Computed values

Calculations on Al3PAs2 [Imm2] with PBEsol yield an average volume per atom of 22.1 Å3/atom.
With MS2, we obtain for LaAg [Pm-3m] an average volume per atom of 27.1 Å3/atom. Experiment gives LaAg (Pm-3m) a volume of 26.58 Å³/atom (diffraction).
With PBE, we obtain for ZrSi5N8 [Pm] an average volume per atom of 11.7 Å3/atom.
With PBE, we obtain for zirconium(III) nitride (ZrN) [P6_3/mmc] an average volume per atom of 12.5 Å3/atom. Experimentally, ZrN (Fm-3m) has a volume of 11.99 Å³/atom (diffraction).
Calculations on Mg3HgO4 [Cmmm] with PBE yield an average volume per atom of 11.1 Å3/atom.
Calculations on ordered In0.25Ga0.75Se0.5S0.5 [P3m1] (under uniaxial strain of +3% in the [1-100] direction) with MACE-MPA-0+D3(BJ) (machine-learned potential) yield an average volume per atom of 25.1 Å3/atom.
Calculations on scandium sesquioxide (Sc2O3) [R3m] (at 4 GPa) with rigid-ion Morse (force field) yield an average volume per atom of 12.4 Å3/atom. As measured, Sc2O3 (Ia-3) at ambient pressure has a volume of 11.80 Å³/atom (diffraction).
With r2SCAN+rVV10, we obtain for ordered In0.5Ga0.5Se0.5Te0.5 [P-3m1] (biaxial ε∥ = +2%, (0001) plane) an average volume per atom of 30.8 Å3/atom.
Calculations on Hf2TiSiO8 [I-4m2] with PBEsol yield an average volume per atom of 11.3 Å3/atom.
Calculations on scandium orthoaluminate (ScAlO3) [R32] with optB88-vdW yield an average volume per atom of 10.3 Å3/atom. As measured, ScAlO3 (Pnma) has a volume of 9.30 Å³/atom (diffraction).
Calculations on HfZrCN [R3m] with LDA yield an average volume per atom of 11.8 Å3/atom.
Calculations on TaMo3CN [Cm] (biaxial ε∥ = +2.25%, (001) plane) with PET-OMat-S (machine-learned potential) yield an average volume per atom of 12.9 Å3/atom.